Calculations on the (1 1 1) surface plane of tetragonal Ag5InMg4 (P4/mmm) with r2SCAN yield a vacuum work function of 4.1 eV.

Calculations on the (3 1 0) surface plane of antiperovskite CSnY3 with r2SCAN+rVV10 yield a vacuum work function of 3.0 eV.

With r2SCAN, we obtain for the (0001) surface plane of trigonal S4Ta3 (P-3m1) a vacuum work function of 5.3 eV.

Calculations on the (103) surface of SrCu2As2 (I4/mmm) with r2SCAN yield a vacuum work function of 3.8 eV.

Calculations on the (01-12) surface plane of rhombohedral Fe9Sc2Th (R-3m) with r2SCAN yield a vacuum work function of 3.8 eV.

Calculations on the (0 1 0) surface plane of orthorhombic AgBiPtS2 (Cmc21) with r2SCAN yield a vacuum work function of 5.0 eV.

Calculations on the (0 1 0) surface plane of orthorhombic AlHo2Si2 (Immm) with r2SCAN yield a vacuum work function of 4.3 eV.

With r2SCAN+rVV10, we obtain for the (1 0 5) surface plane of orthorhombic Dy3Sb2Te (Immm) a vacuum work function of 3.4 eV.

Calculations on the (10-15) surface plane of hexagonal MoN2Zr (P63/mmc) with r2SCAN yield a vacuum work function of 3.7 eV.

With r2SCAN, we obtain for the (2 2 1) surface plane of cubic La3Sn (Pm-3m) a vacuum work function of 2.6 eV.

Calculations on the (10-10) surface plane of hexagonal PaPt3 (P63/mmc) with r2SCAN yield a vacuum work function of 4.7 eV.

Calculations on the (0 1 1) surface plane of orthorhombic BNi3 (Pnma) (non-spin-polarized) with LDA yield a vacuum work function of 5.2 eV.

With r2SCAN+D4, we obtain for the (0001) surface plane of CdI2-type Te2Ti a vacuum work function of 5.0 eV. In experiments on Te2Ti (1T-CdI2 type, P-3m1), the work function is 5.5 eV ((001) face, very-low-energy electron diffraction).

With r2SCAN+rVV10, we obtain for the (0001) surface plane of hexagonal Bi3CuZr5 (P63/mcm) a vacuum work function of 3.4 eV.

Calculations on the (112) surface of La5Ge3N (I4/mcm) with r2SCAN+rVV10 yield a vacuum work function of 2.2 eV.

With r2SCAN, we obtain for the (10-14) surface plane of rhombohedral Co2Mn3 (R-3m) a vacuum work function of 4.0 eV.